Simulation summary

| Compound | Space group | System | Theory | Remark | Result | expt. |
|---|---|---|---|---|---|---|
| Mo3WTi2C6 | P-3m1 | - | sX-LDA | - | theoretical band gap 0.0 eV | - |
| rhombohedral Ga₅Al₂P₄Sb₃ | #160 | - | PET-OMAD-S (machine-learned potential) | - | volume 24 Å³/atom | - |
| tetragonal Ta₄Nb₅ | #139 | - | SCAN | doubtful: it includes the strain energy of another functional's geometry | formation energy 0.0 eV/atom | - |
| rhombohedral CdMoF₆ | #148 | - | PBEsol | - | volume 15 Å³/atom | - |
| silicon-II | - | - | OFR2 | - | density of states within about 0.4 eV of the Fermi level 0.352 states/eV per atom; energy relative to the P6/mmm structure -6.24 meV/atom | - |
| triclinic Fe₃AlInSi₃ | #2 | (001) biaxial strain, ε = +2% | PBEsol | - | volume 13 Å³/atom | - |
| tetragonal MgMoO₄ (magnesium molybdate) | #88 | - | PBEsol | - | density 4.724 g/cm³; mean distance to the nearest neighbour 1.858 Å; lattice constant a 4.932 Å; lattice constant c 10.65 Å; mean distance from the Mg site to its 8 nearest neighbours 2.248 Å | - |
| orthorhombic NiCu₃Ru₅ | #44 | - | PBEsol | - | density of states within about 0.2 eV of the Fermi level 0.945 states/eV per atom | - |
| tetragonal Cs₂SH₂Br₄ | #139 | - | PET-MAD-S 1.6 (machine-learned potential) | - | bulk modulus 9 GPa | - |
| orthorhombic Sr₂AuGa | #38 | - | HSE06 | - | formation energy -0.5 eV/atom | - |
| InAlSe2 | P4/mmm | on the lattice of InSbSe2 | HSE06 | - | density of states within about 0.2 eV of the Fermi level 0.455 states/eV per atom; mean Fermi velocity 8.130 10⁵ m/s | - |
| hexagonal YSi₂ (yttrium disilicide) | #191 | strained +1.12% in shear between [1-100] and [11-20] | PET-OMat-S (machine-learned potential) | - | energy relative to the unstrained cell 0.017 meV/atom; shear stress 0.014 GPa | - |
| cubic BaCu₃O₄ | #223 | - | SevenNet-l3i5 (machine-learned potential) | - | volume 13 Å³/atom | BaCu3O4 (Cmmm): volume = 14.80 Å³/atom (diffraction) |
| K2NbCl2Br4 | C2/m | - | r2SCAN | - | theoretical band gap 0.0 eV | - |
| tetragonal Li₂GeBr₄ | #139 | - | r2SCAN | - | hole mass (harmonic mean over directions) 0.163 m_e | - |
| trigonal YGeTaO₆ | #162 | - | HSE06 | - | volume 12 Å³/atom | - |